Simulation summary

When ReWS2Se2 in P3m1 is calculated with PBE+D3(BJ), the atomic volume is 18 Å³ per atom.

We ran PBE on cubic Laves phase NbCo2 and found that its atomic volume is 13 Å³ per atom. When it is measured, the volume is 12.95 Å³/atom (diffraction).

When LiZn in R-3m is calculated with AM05, the atomic volume is 14 Å³ per atom. In experiments on LiZn (Fd-3m), the volume is 15.14 Å³/atom (diffraction).

When rock-salt CaSe is calculated with PET-OMat-S (machine-learned potential), the atomic volume is 27 Å³ per atom.

When CuGaSSe in Cc ((001) in-plane biaxial strain of +1.5%) is calculated with PET-OMat-S (machine-learned potential), the atomic volume is 21 Å³ per atom.

We ran PBE+D3(BJ) on γ-AgI and found that its atomic volume is 34 Å³ per atom. Measurements on AgI (F-43m) find a volume of 34.31 Å³/atom (diffraction).

When Ga5AlP5As in Cm (under 0.5 GPa pressure) is calculated with MACE-MPA-0 (machine-learned potential), the atomic volume is 21 Å³ per atom.

We ran PET-OMat-S (machine-learned potential) on SrZnVO4 in I4mm and found that its atomic volume is 13 Å³ per atom.

When parascandolaite (KMgF3) ((001) in-plane biaxial strain of +3%) is calculated with PET-OMAD-S (machine-learned potential), the atomic volume is 13 Å³ per atom. Measurements on unstrained KMgF3 (Pm-3m) find a volume of 12.67 Å³/atom (diffraction).

We ran PBEsol on CoPt3Ge2Si2 in Pm and found that its atomic volume is 15 Å³ per atom.

We ran PET-OMat-S (machine-learned potential) on Ge3Hf3N8 in P-6 ((0001) in-plane biaxial strain of -2%) and found that its atomic volume is 15 Å³ per atom.

When delta-WN in P-6m2 is calculated with PBE, the atomic volume is 10 Å³ per atom. In the lab, it shows a volume of 10.23 Å³/atom (diffraction).

When InGaAs2 in P3m1 ((11-20) in-plane biaxial strain of +3%) is calculated with PW91, the atomic volume is 28 Å³ per atom.

We ran SevenNet-l3i5 (machine-learned potential) on NaMgNdHg in F-43m (uniaxial strain ∥ [001]: -2%) (remark: not the ground state) and found that its atomic volume is 27 Å³ per atom.

We ran PBEsol+U on alpha-MgSO4 and found that its atomic volume is 11 Å³ per atom. In experiments on it, the volume is 10.96 Å³/atom (4 K, diffraction).

When rutile GeO2 in P42/mnm (uniaxial strain ∥ [001]: -2.4%) is calculated with PBEsol, the atomic volume is 9 Å³ per atom. In experiments on unstrained GeO2 (P42/mnm), the volume is 9.26 Å³/atom (diffraction).